Simulation summary

crystal; space group; case; method; result; measured
TiO₂; Pca2₁; under 6 GPa pressure; Buckingham (force field); enthalpy relative to the fluorite phase -154.7 meV per atom; -
RbBiRu₂O₆; P4/mmm; -; DFT-PBE; V/N 12.5 Å³ per atom; -
Ga₂AlN₃; P3m1; under 3 GPa pressure; PW91; calculated minimum direct energy gap 2.606 eV; Ga2AlN3 (alloy, P63mc): band gap 4.09 eV (film, photoluminescence peak)
ordered Ge₀.₅Si₂.₅N₄; Pm; biaxially strained by -2.4% in the (100) plane; DFT-PBEsol; V/N 10.4 Å³ per atom; -
cubic perovskite KMgF₃; -; -; optB88-vdW; V/N 12.8 Å³ per atom; volume 12.70 Å³/atom (diffraction)
wurtzite BeO; P6₃mc; uniaxial strain ∥ [112̄0]: +3%; HSE06@PBE; calculated band gap E_g 9.26 eV; unstrained BeO (P63mc): band gap 10.6 eV
In₄NP₃; R3m; uniaxial strain ∥ [11̄00]: -3%; DFT-PBE; "a 3.984 Å; lattice parameter c 40.12 Å; crystallographic density D_x 5.009 g cm⁻³; average nearest-neighbor distance 2.412 Å; shortest bond length from P to its first coordination sphere 2.512 Å; maximum distance from P to its first-shell neighbors 2.580 Å"; -
AlTaO₄; Cmmm; -; WC; harmonic mean of the directional hole effective masses 1.657 m_e; -